{"formula": "ordered PtGe0.5Si0.5", "sg": "No. 123", "xc": "DFT (PBE)", "remark": "doubtful", "lattice constant c [Å]": 7.035}
{"formula": "TiTaCo6", "sg": "No. 123", "case": "uniaxial strain ∥ [100]: +3.6%", "xc": "DFT (LDA)", "lattice constant c [Å]": 6.949, "density [g/cm³]": 10.91, "mean distance to the nearest neighbour [Å]": 2.449, "shortest distance from Ti to its first shell of neighbours [Å]": 2.435, "longest distance from Ti to its first shell of neighbours [Å]": 2.527, "mean transverse strain [%]": -1.185}
{"formula": "In6WO12", "sg": "R-3", "case": "+1% uniaxial strain along [1-100]", "experiment": "unstrained In6WO12 (R-3): a = 9.494, c = 8.952 Å", "xc": "DFT (r2SCAN)", "lattice constant c [Å]": 8.950, "density [g/cm³]": 7.481, "mean distance to the nearest neighbour [Å]": 2.027, "shortest distance from O to its first shell of neighbours [Å]": 1.928, "longest distance from O to its first shell of neighbours [Å]": 2.256, "mean transverse strain [%]": -0.330}
{"formula": "Au5HI4", "sg": "No. 139", "xc": "PBE+D3(BJ)", "remark": "doubtful", "lattice constant c [Å]": 4.308, "mean distance from the I site to its 2 nearest neighbours [Å]": 2.690}
{"formula": "ordered CuIn0.5Ga0.5Se2", "sg": "No. 82", "case": "under biaxial strain of +1.5% in the (100) plane", "xc": "DFT (PBEsol)", "lattice constant c [Å]": 11.55, "density [g/cm³]": 5.632, "mean distance to the nearest neighbour [Å]": 2.435, "shortest distance from Se to its first shell of neighbours [Å]": 2.399, "longest distance from Se to its first shell of neighbours [Å]": 2.613, "strain normal to the (100) plane [%]": -1.959}
{"formula": "B3P2As", "sg": "No. 119", "case": "uniaxial strain ∥ [100]: -0.5%", "xc": "DFT (r2SCAN)", "lattice constant c [Å]": 13.87, "density [g/cm³]": 3.825, "mean distance to the nearest neighbour [Å]": 1.982, "shortest distance from As to its first shell of neighbours [Å]": 2.040, "longest distance from As to its first shell of neighbours [Å]": 2.044, "mean transverse strain [%]": 0.056}
{"formula": "CdZnSeTe", "sg": "P3m1", "case": "-1.5% biaxial strain in the (10-10) plane", "xc": "DFT (PBE)", "lattice constant c [Å]": 7.043, "density [g/cm³]": 5.511, "mean distance to the nearest neighbour [Å]": 2.565, "shortest distance from Te to its first shell of neighbours [Å]": 2.656, "longest distance from Te to its first shell of neighbours [Å]": 2.823, "strain normal to the (10-10) plane [%]": 1.348}
{"formula": "Hf3ZrO8", "sg": "I-42m", "case": "+2.4% biaxial strain in the (100) plane", "xc": "DFT (PBE)", "lattice constant c [Å]": 10.73, "density [g/cm³]": 8.886, "mean distance to the nearest neighbour [Å]": 2.062, "shortest distance from O to its first shell of neighbours [Å]": 2.048, "longest distance from O to its first shell of neighbours [Å]": 2.086, "strain normal to the (100) plane [%]": -0.843}
{"formula": "Cd3BN3", "sg": "P4/mmm", "case": "+1% uniaxial strain along [100]", "xc": "DFT (PBEsol)", "lattice constant c [Å]": 8.457, "density [g/cm³]": 6.998, "mean distance to the nearest neighbour [Å]": 1.889, "shortest distance from B to its first shell of neighbours [Å]": 1.357, "longest distance from B to its first shell of neighbours [Å]": 1.357, "mean transverse strain [%]": -0.315}
{"formula": "CdPbSTe", "sg": "No. 160", "xc": "DFT (PBE)", "remark": "doubtful", "lattice constant c [Å]": 21.92}
{"formula": "NbP", "sg": "No. 109", "case": "under biaxial strain of +1.5% in the (100) plane", "experiment": "unstrained NbP (tetragonal, I41md): density = 6.5 g/cm³ (298 K); unstrained NbP (β, I41md): a = 3.34, c = 11.408 Å", "xc": "DFT (PBEsol)", "lattice constant c [Å]": 11.45, "density [g/cm³]": 6.510, "mean distance to the nearest neighbour [Å]": 2.530, "shortest distance from Nb to its first shell of neighbours [Å]": 2.526, "longest distance from Nb to its first shell of neighbours [Å]": 2.540, "strain normal to the (100) plane [%]": -1.324}
{"formula": "Cs2O", "sg": "No. 166", "case": "uniaxial strain ∥ [1-100]: -1.5%", "experiment": "unstrained Cs2O (CdCl2 type, R-3m): density = 4.69 g/cm³ (pycnometric); unstrained Cs2O (R-3m): a = 4.256, c = 18.99 Å (X-ray powder diffraction)", "xc": "DFT (PBE)", "lattice constant c [Å]": 22.50, "density [g/cm³]": 4.001, "mean distance to the nearest neighbour [Å]": 2.862, "shortest distance from O to its first shell of neighbours [Å]": 2.862, "longest distance from O to its first shell of neighbours [Å]": 2.900, "mean transverse strain [%]": 0.432}